According to SevenNet-0 (machine-learned potential), Ru<sub>2</sub>PtCoAl<sub>2</sub> in P4mm has an incompressibility of 198 GPa.
At the r2SCAN level, Mg<sub>2</sub>CdZnO<sub>4</sub> in P4/mmm shows an incompressibility of 165 GPa.
According to PBE, Pd8PI in P-4 has an incompressibility of 121 GPa.
At the PBE level, TiVGe<sub>4</sub> in F222 shows an incompressibility of 113 GPa.
At the MACE-MPA-0 (machine-learned potential) level, B2 MnRh shows an incompressibility of 192 GPa.
At the PW91 level, RhNiAl<sub>2</sub> in P4/mmm shows an incompressibility of 179 GPa.
When HgTe (F-43m) is measured, the bulk modulus is 42.2 GPa (quoted from Landolt-Börnstein). According to PET-MAD-S 1.6 (machine-learned potential), rock salt HgTe has an incompressibility of 52 GPa.
At the MACE-MPA-0 (machine-learned potential) level, Sc4InN5 in I4/m shows an incompressibility of 184 GPa.
At the SevenNet-l3i5 (machine-learned potential) level, W<sub>3</sub>TaSi<sub>5</sub> in Cm shows an incompressibility of 215 GPa.
At the PET-MAD-S 1.6 (machine-learned potential) level, RuCu<sub>2</sub>Al<sub>6</sub> in Cmcm shows an incompressibility of 104 GPa.
At the PET-MAD-S 1.6 (machine-learned potential) level, KAgGeS<sub>3</sub> in P2<sub>1</sub> shows an incompressibility of 23 GPa.
At the PBEsol level, LuGa<sub>3</sub>O<sub>6</sub> in Cm (remark: doubtful: it relaxed to a cell whose proportions differ from the given one's by over 8%) shows an incompressibility of 139 GPa.
At the GFN1-xTB (tight binding) level, In8P5As3 in Pm shows an incompressibility of 62 GPa.
In experiments on GaSb (F-43m), the bulk modulus is 57 GPa (zincblende). According to LDA, zinc blende GaSb in F-43m has an incompressibility of 56 GPa.
As measured, C (diamond, Fd-3m) has a bulk modulus of 460 GPa. According to PET-MAD-S 1.6 (machine-learned potential), lonsdaleite (C) in P6<sub>3</sub>/mmc has an incompressibility of 401 GPa.
At the rigid-ion Morse (force field) level, Ba<sub>2</sub>ZrSnO<sub>6</sub> in P4/mmm shows an incompressibility of 167 GPa.
At the PBEsol level, B2 MgAu in Pm-3m shows an incompressibility of 93 GPa.
According to PET-OMAD-S (machine-learned potential), HfWC in P3m1 has an incompressibility of 222 GPa.
At the PBE level, Hg<sub>4</sub>STe<sub>3</sub> in P-4m2 shows an incompressibility of 37 GPa.
At the PBEsol level, pyrite-type CdSe<sub>2</sub> in Pa-3 shows an incompressibility of 59 GPa.
According to PET-MAD-S 1.6 (machine-learned potential), LiPtIn2 in Fm-3m has an incompressibility of 87 GPa.
At the GFN1-xTB (tight binding) level, Al5P2As3 in R3m shows an incompressibility of 68 GPa.
At the PET-MAD-S 1.6 (machine-learned potential) level, Y3PbC in Pm-3m shows an incompressibility of 81 GPa.
When Si (Fd-3m) is measured, the bulk modulus is 98.8 GPa (isothermal). At the GFN1-xTB (tight binding) level, diamond cubic Si in Fd-3m shows an incompressibility of 84 GPa.